Computed values

gray As in R-3m by LDA -> Voigt–Reuss–Hill shear modulus 46.85 GPa, Hill-averaged Young's modulus 113.1 GPa, stiffness matrix element C11 162.8 GPa, stiffness matrix element C12 44.11 GPa, stiffness matrix element C13 35.56 GPa, stiffness matrix element C33 71.28 GPa; vs expt.: Young's modulus = 75.8 GPa, C11 = 130 GPa (trigonal, single crystal, 298 K), C12 = 19.7 GPa (α-As), C13 = 64.3 GPa (trigonal, single crystal, 298 K), C33 = 59.11 GPa (295 K, quoted from Pace et al.)
cubic chromium (Cr) in Im-3m, No. 229, (001) surface plane, 4.2 Å film by vdW-DF2 (remark: doubtful) -> E_vac − E_F 3.62 eV; vs expt.: Cr (Im-3m): work function = 4.5 eV (in vacuum)
Cu3Al2 in C2/m, (001) surface, 12.9 Å film by PBE -> mean distance to the closest neighbouring atom 2.527 Å, separation of the film's two opposite outermost atomic planes 11.52 Å, shortest interatomic distance 2.471 Å
monoclinic As6NbP2Ta3 in Cm, No. 8 by MACE-MPA-0 (machine-learned potential) -> formation energy per atom -0.51 eV per atom
zinc-blende SiGe in F-43m by r²SCAN -> a 5.546 Å, mass per unit volume 3.922 g/cm^3, mean distance to the closest neighbouring atom 2.401 Å, avg. distance from Ge to its 4 NNs 2.401 Å
rhombohedral Al2AuCoTl2 in R-3m, No. 166, (11-20) surface plane, 4.2 Å film by r²SCAN (remark: doubtful) -> average DOS within approximately ±0.2 eV of the Fermi level 0.691 states/eV per atom
orthorhombic Si2TiZr in Pmn2_1, No. 31, (100) surface plane, 3.7 Å film by PBEsol (remark: doubtful: it includes the strain energy of another functional's geometry) -> surface energy 2.12 J/m^2
CoNiAs2 in P-3m1 by SevenNet-l3i5 (machine-learned potential) -> formation energy per atom -0.29 eV per atom
wurtzite zinc selenide in P6_3mc, No. 186, Sb substituting for Se, under +2% of biaxial strain in the (0001) plane, 1 in 18 by PBE -> energy of substitution 2.40 eV
tetragonal gallium antimonide (GaSb) in I-4m2, No. 119, (100) surface plane, 13.6 Å film by r2SCAN+D3(BJ) -> average DOS within approximately ±0.2 eV of the Fermi level 0.396 states/eV per atom
2H-SnS2 in P-3m1, sheet, 4 layers by LDA -> electron affinity χ 5.56 eV; vs expt.: SnS2 (P-3m1): electron affinity = 4.16 eV (single crystal, 300 K, slight surface contamination, possible band bending, XPS and IPES)
orthorhombic Hf3O8Ti in Fmm2, No. 42, neutral native Ti interstitial, 24-atom cell, from the pure elements by PBE -> formation energy E_f 1.93 eV
trigonal Al2AsBi in P3m1, No. 156, neutral native As interstitial, 36-atom cell by r²SCAN -> computed energy gap between occupied and unoccupied states 0.000 eV
orthorhombic Al2AsGaP2 in Imm2, No. 44, (010) surface plane, 17.8 Å film by PBEsol (remark: doubtful: it includes the strain energy of another functional's geometry) -> surface energy 1.01 J/m^2
hafnia (HfO2), thin (001)-oriented layer, about 8 Å thick, with Se for the outermost O by PBEsol -> computed lowest direct bandgap 1.234 eV
monoclinic NbSi4W2Zr in Pm, No. 6 by PET-OMat-S (machine-learned potential) -> formation energy per atom -0.35 eV per atom
HfZrO4 in P21/m, (010) surface, 7.2 Å film by LDA (remark: doubtful: it includes the strain energy of another functional's geometry) -> surface energy 1.32 J/m^2
L12 scandium trialuminide, neutral interstitial N atom, 32-atom cell by r²SCAN -> average DOS within approximately ±0.4 eV of the Fermi level 0.328 states/eV per atom
cubic BiCoTi in F-43m, No. 216 by LAK (remark: doubtful: it includes the strain energy of another functional's geometry) -> formation energy per atom 0.00 eV per atom
ZrPtSi in Pnma by MACE-MPA-0+D3(BJ) (machine-learned potential) -> formation energy per atom -1.24 eV per atom
orthorhombic Al2N4ScY in Cmmm, No. 65 by PBE -> m_h* (harmonic average over directions) 0.271 mₑ, largest normal-mode wavenumber at the simulation cell's Brillouin-zone center 717.8 cm-1
rhombohedral Pb2SSe in R-3m, No. 166, (11-20) surface plane, 4.3 Å film by HSE06 -> computed E_g 2.33 eV; vs expt.: bulk PbS0.5Se0.5 (alloy, Fm-3m): band gap = 0.33 eV (300 K)
trigonal CCrMoN in P3m1, No. 156 by PBEsol (remark: doubtful) -> average DOS within approximately ±0.2 eV of the Fermi level 0.505 states/eV per atom, average Fermi velocity 3.956 10⁵ m/s
monoclinic zinc metagermanate (ZnGeO3) in C2/c, No. 15 by SevenNet-l3i5 (machine-learned potential) -> formation energy per atom -1.55 eV per atom
MoSTe in R3m, sheet, 1 layer by HSE06 (remark: doubtful) -> electron affinity χ 4.66 eV
Janus SSeSn, two-dimensional structure, 2 layers by PET-OMAD-S+D3(BJ) (machine-learned potential) -> cleavage energy E_cl 0.57 J/m^2
tetragonal AsIn3P2 in I4/mmm, No. 139 by r²SCAN -> a 3.935 Å, c-axis lattice parameter 16.68 Å, mass per unit volume 6.188 g/cm^3, mean distance to the closest neighbouring atom 2.741 Å, shortest interatomic distance 2.721 Å
L11 CuNi in R-3m, No. 166, (11-20) surface plane, 3.7 Å film by PBEsol (remark: doubtful) -> maximum spin magnetic moment on a single atom 0.586 Bohr magnetons
trigonal Al5As6Ga in P3m1, No. 156, neutral interstitial H atom, 36-atom cell, from the pure elements by PBE (remark: doubtful: it includes the strain energy of another functional's geometry) -> formation energy E_f 1.54 eV
TiTaCN in R3m, (11-20) surface, 4.6 Å film by PBEsol -> E_vac − E_F 3.96 eV
CuAu-ordered AsGa2P in P-4m2, No. 115 by SevenNet-l3i5 (machine-learned potential) -> volume per atom 22.1 Å³ per atom
rhombohedral GeSi7 in R3, No. 146 by WC -> average DOS within approximately ±0.4 eV of the Fermi level 0.131 states/eV per atom